First-principles data

HSE06 run on Al2LaO6Y (space group Pbcm, orthorhombic) finished: calculated least direct gap = 6.28 eV
r²SCAN+rVV10 run on (110)-oriented Ac3CSn surface (space group Pm-3m, cubic) finished: surface energy = 0.79 J/m2
r2SCAN run on SrGeN2 (space group I-42d) finished: bulk modulus = 121 GPa
r²SCAN+rVV10 run on (110)-oriented As4Ga2SiZn surface (space group P-42m, tetragonal) finished: surface energy = 0.86 J/m2
HSE06 run on MoSe4W (space group Pmma, orthorhombic) finished: calculated least direct gap = 1.68 eV [lab value: MoSe4W (alloy, P63/mmc): smallest direct gap = 1.56 eV (optical absorption at room temperature)]
r2SCAN run on CdP2Sn chalcopyrite finished: formation energy = -0.18 eV/atom [lab value: formation enthalpy = -89.8 kJ/mol]
r2SCAN run on AlGe14P (space group Pm, monoclinic) finished: formation energy = -0.06 eV/atom
r2SCAN run on BrCaClOSr (space group C2/m, monoclinic) finished: magnetic moment = 0.00 μB/atom
r2SCAN run on O7Sr3Zr2 (space group I4/mmm, tetragonal) finished: volume = 15.0 Å³/atom
r²SCAN+rVV10 run on AlCsO8W2 (space group P-3m1, trigonal) finished: shear modulus = 30 GPa, Young's modulus = 73 GPa
G₀W₀@r²SCAN (with r²SCAN's spin-orbit coupling added) run on As11Bi5O23 (space group P1, triclinic) finished: calculated least direct gap by G0W0 with spin-orbit coupling = 3.65 eV, calculated excess of the least direct gap over the band gap by G0W0 with spin-orbit coupling = 0.03 eV
HSE06 run on Ba2Ge2SeSi2Sr (space group Ima2, orthorhombic) finished: calculated least direct gap = 1.04 eV, calculated band gap with spin-orbit coupling = 1.04 eV
HSE06 run on GdLaO6U (space group C2/m, monoclinic) finished: calculated least direct gap = 3.22 eV
HSE06 run on AlF7Zr (space group P21/c, monoclinic) finished: calculated least direct gap = 8.11 eV
LDA run on Ta3V2Si3B (space group P63/mcm) finished: volume = 13.0 Å³/atom
r2SCAN run on Cs16Ag7Bi8GaCl48 (space group Fm-3m), (311) surface (remark: perhaps lowered by a distortion) finished: surface energy = 0.23 J/m2
r2SCAN run on LaRuSbZr2 (space group P4/nmm, tetragonal) finished: volume = 24.3 Å³/atom
r2SCAN run on Co2Si2Zr (space group I4/mmm, tetragonal) finished: formation energy = -0.74 eV/atom
RPA on RPBE's orbitals, for r²SCAN's lowest face run on OsBeSi (space group I4mm) finished: surface energy by the RPA = 2.67 J/m²
HSE06 run on CdHg2Te3 (space group Cc, monoclinic) finished: calculated band gap = 0.48 eV
HSE06 run on Ge3O12Te2 (space group P21/c, monoclinic) finished: formation energy = -1.24 eV/atom
r2SCAN run on (31-1)-oriented Ag2As3CaGeSi6Y7 surface (space group Cm, monoclinic) finished: surface energy = 1.06 J/m2
r²SCAN+rVV10 run on Na6Mg(SO4)4 (space group C2) finished: formation energy = -2.03 eV/atom
the study of adsorption in BEEF-vdW (on RPBE's structures) run on (10-11)-oriented Ag4MgNi3O8 surface (space group R-3m, rhombohedral), slab: large finished: spread of the adsorption energy of O over BEEF-vdW's ensemble = 0.13 eV, spread of the adsorption energy of OOH over BEEF-vdW's ensemble = 0.37 eV, spread of the adsorption energy of O less that of OOH over BEEF-vdW's ensemble = 0.29 eV